BLYP gives the (110) surface of Fe2CoAl [P4/mmm] (5.8 Å film) a theoretical band gap of 0.0 eV.
SCAN gives Cu3In2AlO6 [C2/m, No. 12] a theoretical band gap of 1.1 eV.
HSE06@PBE predicts that the (110) facet of zincblende ZnTe (19.3 Å slab) has a theoretical band gap of 2.5 eV. When bulk ZnTe (cubic, F-43m) is measured, the band gap is 2.2 eV (298 K).
DFT (PBE) gives the (010) facet of Pb4SnSe5 [R-3m, No. 166] (6.4 Å slab) a theoretical band gap of 0.0 eV.
GLLB-SC gives zincblende GaP [F-43m, No. 216] a theoretical band gap of 2.5 eV. When it is measured, the band gap is 2.25 eV (p-type).
SCAN gives AlAs [Cmc21] a theoretical band gap of 2.1 eV. Measurements on AlAs (F-43m) find a band gap of 2.15 eV (300 K).
DFT (PBE) gives PbGeSSe [Pmn21, No. 31] a theoretical band gap of 0.4 eV.
PBE+D3(BJ) predicts that GaAlO3 [R32, No. 155] has a theoretical band gap of 3.8 eV. Measurements on GaAlO3 (alloy, R-3c) find a band gap of 6.45 eV (film, XPS energy-loss onset).
rSCAN gives diamond-cubic Ge a theoretical band gap of 0.3 eV.
DFT (r2SCAN) predicts that the (100) surface of K5Cl3Br2 [C2/m] (6.6 Å film) has a theoretical band gap of 3.9 eV.
DFT (PBE) gives a (111) film of Ag3Zn (about 9 Å thick) a theoretical band gap of 0.0 eV.
DFT (PBEsol) predicts that the (11-20) facet of Ge3C [R3m, No. 160] (7.2 Å slab) has a theoretical band gap of 0.0 eV.
HSE06+D3(BJ) gives a sheet of BiSbTe3 [R3m] (2 layers) a theoretical band gap of 0.7 eV.
HSE03 predicts that Al3GaTe4 [I-42m, No. 121] has a theoretical band gap of 0.0 eV.
DFT (PBEsol) predicts that the (110) facet of Ga2Cu [Fm-3m, No. 225] (10.2 Å slab) has a theoretical band gap of 0.0 eV.
PBE0@PBE predicts that a sheet of MgSn3O4 [I4mm] (1 layer) has a theoretical band gap of 4.2 eV.
HSE06@PBE gives a sheet of SnHfO3 [R-3] (2 layers) a theoretical band gap of 3.5 eV.
DFT-LDA predicts that In2GaAlSb4 [Pmm2, No. 25] (remark: doubtful: the gap is so narrow that the bands may be crossed or inverted) has a theoretical band gap of 0.1 eV.
HSE06@PBE gives Mg2ZnCdW4O16 [C2, No. 5] a theoretical band gap of 4.9 eV.
revPBE+D3(BJ) gives Sb2AsNF [C2/m, No. 12] a theoretical band gap of 0.0 eV.
revPBE predicts that a thin (11-20)-oriented layer of Si3C (roughly 8 Å in thickness, outermost Si sites occupied by Ge) has a theoretical band gap of 0.0 eV.
DFT (r2SCAN) gives a nanosheet of ScGe2SbSe5 [P3m1, No. 156] (1 layer thick) a theoretical band gap of 0.9 eV.
PBE0@PBE predicts that the (110) facet of orthorhombic SnS [Pnma, No. 62] (7.6 Å slab) has a theoretical band gap of 2.3 eV. Experiment gives bulk SnS (orthorhombic (GeS-type, Pnma)) a band gap of 1.09 eV (single crystal, 300 K, optical absorption).
hybrid DFT (HSE06) predicts that Cd6TeSSe4 [Cm] has a theoretical band gap of 1.3 eV.